{"formula": "Al2Se2Te", "sg": "R-3m, #166", "case": "on the lattice of Ga2Se2Te", "xc": "vdW-DF", "average DOS within approximately ±0.2 eV of the Fermi level [states/eV per atom]": 0.177}
{"formula": "La2GeI2", "sg": "R-3m, #166", "xc": "r2SCAN+D3(BJ)", "bulk modulus [GPa]": 24}
{"formula": "YScBN3", "sg": "Imm2, #44", "xc": "HSE06", "calculated Eg (direct) [eV]": 1.786}
{"formula": "GaTaS2Se2", "sg": "P2/m, #10", "xc": "PBEsol", "remark": "doubtful: it includes the strain energy of another functional's geometry", "heat of formation [eV/atom]": -0.68}
{"formula": "MnNbAs2", "sg": "P-3m1, #164", "case": "-1% biaxial strain in the (0001) plane", "xc": "PW91", "magnetization M [μB/atom]": 0.52}
{"formula": "Ga5Al3Se8", "sg": "P3m1, #156", "xc": "r2SCAN+D3(BJ)", "unit-cell edge length a [Å]": 3.750, "lattice parameter c [Å]": 32.38, "crystal density [g/cm^3]": 4.470, "mean nearest-neighbour (NN) spacing [Å]": 2.448, "distance from aluminum to the closest atom in its first coordination shell [Å]": 2.439, "first-shell Al bond distance (max.) [Å]": 2.483}
{"formula": "PdAu", "sg": "I4/mmm, #139", "xc": "PBE", "heat of formation [eV/atom]": -0.07}
{"formula": "Cu3Au-type Pt3In", "xc": "MACE-MPA-0 (machine-learned potential)", "aggregate compressional wave velocity VP [km s⁻¹]": 3.921, "shear sound speed (polycrystalline) [km s⁻¹]": 1.844, "Debye characteristic temperature from elastic data [K]": 241.8, "measured": "Debye temperature 272 K (Cu3Au type, calorimetric, extrapolated to 0 K)"}
{"formula": "ScCu2", "sg": "I4/mmm, #139", "xc": "PET-OMat-S (machine-learned potential)", "volume per atom [Å³/atom]": 15.1}
{"formula": "SnZnO2", "sg": "P21/m, #11", "xc": "PBE+D3(BJ)", "conduction-band effective mass [m0]": 0.40}
{"formula": "FeNi5", "sg": "P-3m1", "case": "at 8 GPa", "xc": "PBE", "average DOS within approximately ±0.2 eV of the Fermi level [states/eV per atom]": 1.335, "electron spin polarization in an energy window around EF [%]": -72.74, "maximum atom-resolved spin moment [Bohr magnetons]": 2.482}
{"formula": "Ag2ScAlO4", "sg": "P-3m1, #164", "xc": "PBE", "C33 [GPa]": 374.6, "C44 [GPa]": 16.69, "isotropic Poisson ratio (VRH)": 0.347}
{"formula": "InSbNi2O6", "sg": "R3, #146", "case": "-2% biaxial strain in the (0001) plane", "xc": "PBE+U", "maximum atom-resolved spin moment [Bohr magnetons]": 1.677, "measured": "unstrained InSbNi2O6 (trigonal corundum-related Ni3TeO6 type, R3): ordered moment 1.89 μB (for Ni, 1.7 K, neutron powder diffraction)"}
{"formula": "Zr3N2O3", "sg": "Cmc21, #36", "case": "-0.75% biaxial strain in the (001) plane", "xc": "PET-OMAD-S+D3(BJ) (machine-learned potential)", "strain energy [meV per atom]": 1.876, "mean in-plane stress σ∥ (positive = tensile) [GPa]": -2.845}
{"formula": "Sn2Pb2SeTe3", "sg": "Pm", "xc": "rev-vdW-DF2", "conduction-band effective mass [m0]": 0.19}
{"formula": "Ti2SiPb", "sg": "P-6m2, #187", "case": "-1% biaxial strain in the (0001) plane", "xc": "PBEsol", "lattice strain perpendicular to the (0001) planes [%]": 0.965}